DFT results

rev-vdW-DF2 run on orthorhombic Sc2B3N5 (Fmm2) finished: density = 3.073 g cm⁻³, ⟨dNN⟩ = 1.557 Å, lattice constant a = 5.792 Å, b lattice parameter = 14.06 Å, c-axis lattice parameter = 5.107 Å, mean bond length between the Sc site and its 3 nearest neighbours = 2.050 Å
PBEsol run on MgCu2-type SrPt2 finished: density = 13.60 g cm⁻³, ⟨dNN⟩ = 2.900 Å, lattice constant a = 7.757 Å, mean bond length between the Pt site and its 6 nearest neighbours = 2.743 Å; vs expt.: density 13.65 g/cm³ (Cu2Mg type (C15)), a = 7.777 Å (C15 Cu2Mg type)
PBEsol run on rock-salt LiBr finished: density = 3.650 g cm⁻³, ⟨dNN⟩ = 2.703 Å, lattice constant a = 5.407 Å, mean bond length between the Br site and its 6 nearest neighbours = 2.703 Å; vs expt.: density 3.46 g/cm³ (cubic, 298 K), a = 5.5 Å (rock-salt, powder X-ray diffraction)
PBE run on tetragonal InGaY2N4 (P-42m) finished: density = 5.413 g cm⁻³, ⟨dNN⟩ = 2.112 Å, lattice constant a = 5.086 Å, c-axis lattice parameter = 4.962 Å, mean bond length between the Y site and its 4 nearest neighbours = 2.245 Å
PBE+D3(BJ) run on trigonal Al4Se3S (P3m1) finished: density = 3.292 g cm⁻³, ⟨dNN⟩ = 2.418 Å, lattice constant a = 3.684 Å, c-axis lattice parameter = 16.17 Å, mean bond length between the Al site and its 4 nearest neighbours = 2.454 Å
PBEsol run on tetragonal Cu2CoMnO4 (I-4m2) finished: density = 6.761 g cm⁻³, ⟨dNN⟩ = 1.978 Å, lattice constant a = 4.058 Å, c-axis lattice parameter = 9.096 Å, mean bond length between the Cu site and its 6 nearest neighbours = 2.235 Å
PBE run on pyrochlore Gd2Sn2O7, -4.5% biaxial strain in the (001) plane finished: density = 7.895 g cm⁻³, ⟨dNN⟩ = 2.102 Å, smallest first-neighbour distance of tin = 2.033 Å, first-shell Sn bond distance (max.) = 2.061 Å, strain component in the direction normal to (001) = 3.350 %
PBE run on MgZn3O4 (P3m1) finished: density = 4.785 g cm⁻³, ⟨dNN⟩ = 1.999 Å, lattice constant a = 3.292 Å, c-axis lattice parameter = 10.52 Å, mean bond length between the Mg site and its 4 nearest neighbours = 1.990 Å
PBE run on tetragonal Tl2Te5 (I4/m) finished: density = 6.583 g cm⁻³, ⟨dNN⟩ = 2.963 Å, lattice constant a = 8.315 Å, c-axis lattice parameter = 7.638 Å, mean bond length between the Tl site and its 4 nearest neighbours = 2.949 Å
LDA run on tetragonal BaCaRu2O6 (I-42m) finished: density = 6.781 g cm⁻³, ⟨dNN⟩ = 2.057 Å, lattice constant a = 5.520 Å, c-axis lattice parameter = 7.642 Å, mean bond length between the Ba site and its 4 nearest neighbours = 2.595 Å
r2SCAN run on vacancy-ordered double perovskite Cs2SnCl6 (Fm-3m) finished: density = 3.469 g cm⁻³, ⟨dNN⟩ = 2.731 Å, lattice constant a = 10.46 Å, mean bond length between the Cs site and its 12 nearest neighbours = 3.701 Å; vs expt.: a = 10.355 Å (powder, diffraction)
PBEsol run on rhombohedral MnCo3PbGe3 (R3) finished: density = 9.964 g cm⁻³, ⟨dNN⟩ = 2.387 Å, lattice constant a = 6.643 Å, c-axis lattice parameter = 8.594 Å, mean bond length between the Ge site and its 8 nearest neighbours = 2.580 Å